Computed values

- AlAsGa3P2Sb (space group Cm, monoclinic), 1 + 1 superlattice: PBE mean atomic volume 24 Å^3/atom
- Ti2Te2P, sheet, two layers, parallel, Te over P: r²SCAN+D3(BJ) lattice parameter a 3.623 Å, mean NN distance 2.593 Å, height difference Δz between the highest and lowest atoms 15.95 Å, interlayer separation d (center to center) 9.672 Å
- AuCu2 (space group P-3m1): LDA density of states within about 0.4 eV of the Fermi energy 0.296 states/eV per atom
- In2SSe, 2D sheet, two layers, turned 180°, Se over a hollow: HSE06 calculated bandgap energy 1.9 eV
- SSeW, 2D sheet, two layers, parallel, S over Se: PBE+D3(BJ) (remark: doubtful) electron affinity χ 3.3 eV
- S2SeTeZn4 (space group Cm, monoclinic), 1 + 1 superlattice: SevenNet-l3i5 (machine-learned potential) K0 57 GPa
- TaNbC2 (space group Pmma): PBE theoretical density 11.01 g/cm³, mean NN distance 2.240 Å, lattice parameter a 5.358 Å, length of lattice vector b 3.111 Å, c-axis lattice parameter 5.388 Å, avg. distance from C to its 6 NNs 2.241 Å
- AgNbO3 (space group R-3c): r2SCAN mean atomic volume 12 Å^3/atom; vs experimental value: AgNbO3 (Pbcm): volume 12.15 Å³/atom (292 K, diffraction)
- IrO2, 2D sheet, two layers, turned 180°, O over a deeper O: r²SCAN+rVV10 density of states within about 0.2 eV of the Fermi energy 0.840 states/eV per atom
- HgZnSeS (space group P3m1): PET-OMat-S+D3(BJ) (machine-learned potential) mean atomic volume 24 Å^3/atom
- HfS4Ti (space group Cmmm, orthorhombic): PBEsol lattice parameter a 8.344 Å, length of lattice vector b 8.416 Å, c-axis lattice parameter 3.502 Å, theoretical density 4.788 g/cm³, mean NN distance 2.421 Å, avg. distance from Hf to its 6 NNs 2.499 Å
- MoNbS4 (space group P-6m2, hexagonal): PBEsol (remark: doubtful) density of states within about 0.4 eV of the Fermi energy 0.359 states/eV per atom